| Compound | Symmetry | Case | Theory | Remark | Result | experiment |
|---|---|---|---|---|---|---|
| Ni<sub>2</sub>SnSb | P-6m2, No. 187 | ε<sub>biax</sub> = +0.75% in the (11-20) plane | MS1 | - | DOS near E<sub>F</sub> (about ±0.2 eV) 0.473 states/eV per atom; ⟨v<sub>F</sub>⟩ 6.837 10⁵ m/s; E(ε) − E(0) 1.133 meV per atom; average in-plane stress (tensile positive) 1.413 GPa | - |
| TiSiC<sub>2</sub> | R3m, No. 160 | R3m ordering, 12% unlike pairs | PET-OMAD-S (machine-learned potential) | - | cell volume per atom 11.6 Å³/atom | - |
| Heusler MnFe<sub>2</sub>Si | - | ε<sub>biax</sub> = +3% in the (001) plane | MACE-MPA-0 (machine-learned potential) | - | cell volume per atom 11.2 Å³/atom | unstrained MnFe2Si (Fm-3m): volume = 10.92 Å³/atom (diffraction) |
| ordered Hf<sub>0.5</sub>Zr<sub>0.5</sub>TiNiRu | P-4m2, No. 115 | - | PBEsol | without LO-TO splitting | highest phonon wavenumber at q = 0 (without LO–TO splitting) 275 cm⁻¹ | - |